We ran SOGGA on Ta3Zr3VBi2 (P-62m) and found that its atomic volume is 20.1 Å3/atom.
When AlAs2Ga5In2P6 (Pm) is calculated with DFT (r2SCAN), the atomic volume is 22.2 Å3/atom.
When Pd5Ti3 (P4/mmm) (at 5 gigapascals) is calculated with r²SCAN+SOC, the atomic volume is 14.9 Å3/atom.
When C15 Co2Zr (under biaxial strain of +1% in the (001) plane) is calculated with HSE12, the atomic volume is 13.3 Å3/atom. As measured, unstrained Co2Zr (Fd-3m) has a volume of 13.89 Å³/atom (diffraction).
When Au2Cu2O3 (I41/amd) is calculated with DFT-PBEsol (remark: doubtful), the atomic volume is 13.1 Å3/atom.
We ran DFT (r2SCAN) on Ni5Pt3 (I-4m2) and found that its atomic volume is 12.5 Å3/atom.
We ran DFT (r2SCAN) on AgK5O2Se (P4/mmm) and found that its atomic volume is 28.3 Å3/atom.
When S7SeTi2Zr2 (P3m1) is calculated with PET-OMat-S+D3(BJ) (machine-learned potential), the atomic volume is 20.3 Å3/atom.
When fluorite-type cobalt disilicide is calculated with SevenNet-0 (machine-learned potential), the atomic volume is 12.9 Å3/atom. Measurements on it find a volume of 12.87 Å³/atom (diffraction).
We ran r²SCAN+D3(BJ) on Mo2SSe7Ti2 (P3m1) and found that its atomic volume is 20.9 Å3/atom.
We ran DFT (r2SCAN) on Ag2HfO6Se (R3) and found that its atomic volume is 13.0 Å3/atom.
We ran HSEsol+SOC on As2CdFr2Zn (P-6m2) (under biaxial strain of +1% in the (0001) plane) and found that its atomic volume is 33.4 Å3/atom.